Computed values

DFT-r2SCAN predicts that Zr5Ni4Al in P4/m (under uniaxial strain of +1.6% in the [110] direction, other dimensions fixed) has an electronic DOS in a window of about ±0.2 eV centered on the Fermi energy of 0.622 states/eV per atom, a strain energy per atom of 2.687 meV per atom and a uniaxial stress (tension positive) of 3.345 GPa.

DFT-PBEsol gives BaCaSnBiO6 in F-43m (in the BaSrSnBiO6 lattice) an electronic DOS in a window of about ±0.2 eV centered on the Fermi energy of 0.108 states/eV per atom.

DFT-r2SCAN gives Hf3Pd2Al3 in P-62m (-1% uniaxial strain along [1-100]) an electronic DOS in a window of about ±0.2 eV centered on the Fermi energy of 0.530 states/eV per atom.

HISS predicts that Mg4Pt2PdIn in R-3m (in the Mg4Pt2PdAg lattice) has an electronic DOS in a window of about ±0.2 eV centered on the Fermi energy of 0.273 states/eV per atom.

HISS gives HfWS3Se in R3m (in the TiWS3Se lattice) an electronic DOS in a window of about ±0.2 eV centered on the Fermi energy of 0.146 states/eV per atom.

MVS predicts that HfV2C2 in R-3m (uniaxially strained by -3% along [11-20]) has an electronic DOS in a window of about ±0.2 eV centered on the Fermi energy of 0.334 states/eV per atom.

BLYP gives RuAu5 in C2/m an electronic DOS in a window of about ±0.2 eV centered on the Fermi energy of 0.573 states/eV per atom.

rSCAN gives W in Im-3m an electronic DOS in a window of about ±0.2 eV centered on the Fermi energy of 0.444 states/eV per atom and an average Fermi velocity of 8.234 10⁵ m/s.

DFT-PBEsol predicts that CoPdPt in Imm2 (in the CoPdNi lattice) has an electronic DOS in a window of about ±0.2 eV centered on the Fermi energy of 0.922 states/eV per atom, an average Fermi velocity of 3.760 10⁵ m/s, a spin polarisation in the vicinity of the Fermi level of -33.25 % and a highest spin moment of any atom of 1.797 μ_B.

DFT-r2SCAN gives Pu4SeS3 in Pm-3m ((001) in-plane biaxial strain of +2.4%, no out-of-plane cell relaxation) an electronic DOS in a window of about ±0.2 eV centered on the Fermi energy of 2.010 states/eV per atom, a spin polarisation in the vicinity of the Fermi level of 89.01 %, a highest spin moment of any atom of 5.559 μ_B, a strain energy per atom of -27.70 meV per atom and a mean in-plane stress σ∥ (positive = tensile) of 3.881 GPa.

BEEF-vdW gives Co2NiAl in Fm-3m an electronic DOS in a window of about ±0.2 eV centered on the Fermi energy of 0.808 states/eV per atom, an average Fermi velocity of 2.598 10⁵ m/s, a spin polarisation in the vicinity of the Fermi level of -40.81 % and a highest spin moment of any atom of 1.126 μ_B.

DFT (LDA) gives Mo3Al4 in I4/mmm (on the lattice of Fe3Al4) an electronic DOS in a window of about ±0.2 eV centered on the Fermi energy of 0.644 states/eV per atom.

DFT (LDA) predicts that Y4LuP5 in I4/m has an electronic DOS in a window of about ±0.2 eV centered on the Fermi energy of 0.116 states/eV per atom.

DFT-HSE06 predicts that IrAl8 in I4/mmm (under biaxial strain of -0.75% in the (110) plane) has an electronic DOS in a window of about ±0.2 eV centered on the Fermi energy of 0.376 states/eV per atom, a strain energy per atom of 1.035 meV per atom and a mean in-plane stress σ∥ (positive = tensile) of -1.625 GPa.

DFT (LDA) predicts that Nb5Mo in P-3m1 has an electronic DOS in a window of about ±0.2 eV centered on the Fermi energy of 1.226 states/eV per atom.

DFT-PBEsol predicts that WAlO4 in Cmmm (uniaxially strained by -0.75% along [010]) has an electronic DOS in a window of about ±0.2 eV centered on the Fermi energy of 0.217 states/eV per atom, a strain energy per atom of 0.655 meV per atom and a uniaxial stress (tension positive) of -2.885 GPa.

SOGGA predicts that Co2Pt3Ni2 in I4mm (uniaxially strained by -1.2% along [110]) has an electronic DOS in a window of about ±0.2 eV centered on the Fermi energy of 1.171 states/eV per atom, a spin polarisation in the vicinity of the Fermi level of -61.76 % and a highest spin moment of any atom of 1.934 μ_B.

DFT-r2SCAN predicts that Fe2MnPd in Fm-3m (at p = 15 GPa) has an electronic DOS in a window of about ±0.2 eV centered on the Fermi energy of 0.699 states/eV per atom, an average Fermi velocity of 3.342 10⁵ m/s, a spin polarisation in the vicinity of the Fermi level of -68.90 % and a highest spin moment of any atom of 3.264 μ_B.

HSE06+D3(BJ) predicts that Sb3Se4 in R-3m (under uniaxial strain of -3.6% in the [11-20] direction, other dimensions fixed) has an electronic DOS in a window of about ±0.2 eV centered on the Fermi energy of 0.289 states/eV per atom.

DFT-r2SCAN predicts that Ca5Au4Mg in P4/mmm (+1.2% uniaxial strain along [001]) has an electronic DOS in a window of about ±0.2 eV centered on the Fermi energy of 0.662 states/eV per atom, a strain energy per atom of 0.420 meV per atom and a uniaxial stress (tension positive) of 0.383 GPa.

r2SCAN+rVV10 gives a sheet of OsReO6 (+1.6% in-plane biaxial strain) an electronic DOS in a window of about ±0.2 eV centered on the Fermi energy of 0.281 states/eV per atom, a spin polarisation in the vicinity of the Fermi level of 29.78 % and a highest spin moment of any atom of 0.683 μ_B.

DFT-PBEsol gives hexagonal TaB2 an electronic DOS in a window of about ±0.2 eV centered on the Fermi energy of 0.323 states/eV per atom, an average Fermi velocity of 8.904 10⁵ m/s, a Voigt–Reuss–Hill shear modulus of 210.4 GPa, a modulus of elasticity (Hill average) of 517.7 GPa, a C11 of 620.5 GPa and a C12 of 159.8 GPa. Experimentally, it has a shear modulus of 228 GPa (powder) and a Young's modulus of 550 GPa.

revTPSS gives RbKInSb in P-6m2 an electronic DOS in a window of about ±0.2 eV centered on the Fermi energy of 0.523 states/eV per atom.

DFT-r2SCAN predicts that Zr2MnRh in Cmmm has an electronic DOS in a window of about ±0.2 eV centered on the Fermi energy of 0.337 states/eV per atom.